compound & space group & system & method & remark & ionization energy [eV] & measured \\
\hline
orthorhombic BiAsSe & Pnma, no. 62 & (110) slab, 3.5 Å film & r2SCAN & - & 5.2 & - \\
anatase titanium(IV) oxide & - & (110) slab, 6.7 Å film & r2SCAN & - & 6.8 & TiO2 (anatase, I41/amd): ionisation energy = 7.3 eV (valence band maximum relative to vacuum) \\
2H-copper(I) aluminate & - & (10-10) slab, 7.4 Å film & r2SCAN & - & 4.8 & - \\
monoclinic Sn2CdO2Br2 & C2/m, no. 12 & 2D sheet, 3 layers & r2SCAN+rVV10 & - & 6.0 & - \\
triclinic WLiNa3O5 & P-1, no. 2 & (010) slab, 11.4 Å film & r2SCAN+D3(BJ) & - & 4.6 & - \\
tetragonal silver tetraiodomercurate(II) (Ag2HgI4) & I-42m, no. 121 & (101) slab, 5.7 Å film & GAM & - & 5.9 & - \\
monoclinic Al2GaPSb2 & Cm, no. 8 & (010) slab, 8.4 Å film & r2SCAN+D3(BJ)-ATM & - & 5.2 & - \\
orthorhombic Ga2NP & Pmc2_1, no. 26 & (110) slab, 15.2 Å film & HSE06 & - & 5.7 & - \\
AlGa4N2P3 & - & thin (11-20)-oriented layer, about 7 Å thick (on the ordered crystal's own axes) & PBEsol & - & 5.4 & - \\
monoclinic Cr2Mg2O7 & C2/m, no. 12 & (110) slab, 14.8 Å film & HSE06 & - & 5.6 & - \\
trigonal Cd2RbCsP2 & P-3m1, no. 164 & (11-20) slab, 6.6 Å film & HSE06 & - & 4.0 & - \\
hexagonal YH3O3 & - & (10-10) slab, 10.8 Å film & TASK & - & 5.9 & - \\
YAuO2 & P63/mmc & (10-10) surface, 12.2 Å film & HSE06@PBE & - & 6.0 & - \\
orthorhombic Y2MgBaO5 & Immm, no. 71 & (100) slab, 5.6 Å film & HSE06 & - & 4.6 & - \\
rhombohedral boron monoselenide (BSe) & R-3m, no. 166 & 2D sheet, 2 layers & HSE12 & - & 6.0 & - \\
FrAsH & C2/m & (010) surface, 11.5 Å film & HSE06 & - & 2.3 & - \\
rhombohedral cadmium(II) sulfide (CdS) & R3m, no. 160 & (11-20) slab, 8.2 Å film & HSE12s & - & 6.8 & CdS (P63mc): ionisation energy = 7.26 eV (photoemission) \\
monoclinic VMo2Se5Te & Cm, no. 8 & 2D sheet, 1 layer & rVV10 & doubtful & 5.5 & - \\
wurtzite MgS & P63mc & (11-20) surface, 10.1 Å film & HSEsol & - & 7.2 & - \\
monoclinic Al5P2As3 & C2, no. 5 & (100) slab, 4.4 Å film & HISS+SOC & - & 5.2 & - \\
monoclinic SnSr2S3 & C2/c, no. 15 & (001) slab, 15.9 Å film & optB88-vdW & - & 3.9 & - \\
SnHgS2 & P-1 & (001) surface, 9.2 Å film & HSE06 & - & 6.3 & - \\
tetragonal Sr5SSe4 & I4/mmm, no. 139 & (100) slab, 8.7 Å film & PBEsol & - & 4.2 & - \\
ZrSHBr & - & 2D sheet & HSE06 & doubtful & 7.3 & - \\
rhombohedral lithium hexachlorohafnate (Li2HfCl6) & R-3, no. 148 & 2D sheet, 2 layers & LDA & - & 8.6 & - \\
orthorhombic ZnCd2SeTe2 & Cmc2_1, no. 36 & (010) slab, 11.4 Å film & PBEsol & - & 5.4 & - \\
monoclinic Cd2MgSTe2 & Cm, no. 8 & (010) slab, 11.0 Å film & HSE06 & - & 6.2 & - \\
tetragonal GaCuSr2O3S & P4/nmm, no. 129 & (100) slab, 5.8 Å film & r2SCAN & - & 3.0 & - \\
monoclinic Yb2OS2 & P2_1/c, no. 14 & (010) slab, 10.0 Å film & PBEsol & 4f levels left out & 5.8 & - \\
monoclinic Ti2Ga2O7 & P2_1/c, no. 14 & (010) slab, 14.7 Å film & PBEsol & - & 7.2 & - \\
monoclinic In2CdCu2Se5 & Cm, no. 8 & (010) slab, 8.3 Å film & r2SCAN & - & 5.1 & - \\
SrO2 & Immm & (100) surface, 10.5 Å film & HLE17 & - & 4.6 & - \\